At the PBE level, Au3PdSn4 (space group P2/m, #10) (+1% uniaxial strain along [100]) shows a lattice constant a of 5.756 Å, a lattice constant b of 4.304 Å, a lattice constant c of 7.448 Å, a density of 10.55 g/cm³, a mean distance to the nearest neighbour of 2.830 Å and a shortest distance from Au to its first shell of neighbours of 2.848 Å.
At the EAM (force field) level, TiCo (space group Pm-3m, #221) (remark: not the ground state) shows a shear modulus (Hill average) of 29.99 GPa, a Young's modulus (Hill average) of 83.49 GPa, an elastic constant C11 of 132.6 GPa, an elastic constant C12 of 127.3 GPa, an elastic constant C44 of 87.65 GPa and a Poisson's ratio (Hill average) of 0.392. Measurements on it find a shear modulus of 54 GPa, a Young's modulus of 143 GPa, a C11 of 203 GPa (rectangular parallelepiped resonance), a C12 of 129 GPa (rectangular parallelepiped resonance) and a C44 of 68 GPa (rectangular parallelepiped resonance).
According to LDA, Ru2Rh (space group C2/c) (+2.4% uniaxial strain along [001]) has a density of states within about 0.2 eV of the Fermi level of 0.842 states/eV per atom, an energy relative to the unstrained cell of 9.286 meV/atom and a uniaxial stress, positive in tension of 9.655 GPa.
At the r2SCAN level, Sr3IrCr2O9 (space group C2/c, #15) shows a largest spin moment on one atom of 2.580 μB.
According to PBE, Na2CO3 (space group C2/m) (+2.4% biaxial strain in the (100) plane) has an energy relative to the unstrained cell of 3.316 meV/atom and a mean in-plane stress, positive in tension of 2.029 GPa.
According to WC, cubic perovskite AgMgF3 (space group Pm-3m) has a volume of 12.0 Å³/atom.
At the PBEsol level, barium hypomanganate (space group R-3m, #166) (+1.5% uniaxial strain along [0001], other dimensions held) shows a net moment of 0.31 μB/atom.
According to PBEsol, indium trifluoride (space group P-3m1, #164) (on the lattice of LuF3) (remark: without LO-TO splitting) has a top optical phonon of 487 cm-1.
According to PBEsol, PtNi3Cu2Al4 (space group P3m1) (-0.5% biaxial strain in the (10-10) plane) has a lattice constant c of 9.761 Å, a density of 7.426 g/cm³, a mean distance to the nearest neighbour of 2.381 Å, a shortest distance from Pt to its first shell of neighbours of 2.518 Å, a longest distance from Pt to its first shell of neighbours of 2.775 Å and a strain normal to the (10-10) plane of 0.499 %.
According to PBE, TiGaAl2Sb4 (space group P-4m2, #115) has an elastic constant C13 of 36.93 GPa, an elastic constant C33 of 71.42 GPa, an elastic constant C44 of 14.82 GPa and a largest spin moment on one atom of 0.839 μB.
According to PET-OMat-S (machine-learned potential), CaNiSi2O6 (space group C2/c, #15) has a volume of 11.3 Å³/atom. When CaNiSi2O6 (C2/c) is measured, the volume is 10.89 Å³/atom (diffraction).
According to PBE+D3(BJ), Nb2S3Se (space group Pm) (remark: doubtful) has a density of states within about 0.4 eV of the Fermi level of 0.671 states/eV per atom.
According to MACE-MPA-0 (machine-learned potential), Ba2PbHfO6 (space group P4/mmm) has a bulk modulus of 127 GPa.
At the PBEsol level, nickeline (nickel monoarsenide) (space group P63/mmc, #194) (on the lattice of MnAs) shows a net moment of 0.00 μB/atom.
At the PBE level, TaVN2 (space group P-6, #174) (at 1.5 GPa) shows a change in volume of -0.522 %.
At the MACE-MPA-0 (machine-learned potential) level, europium monotelluride (space group Fm-3m, #225) shows a volume of 34.7 Å³/atom. As measured, it has a volume of 35.68 Å³/atom (diffraction).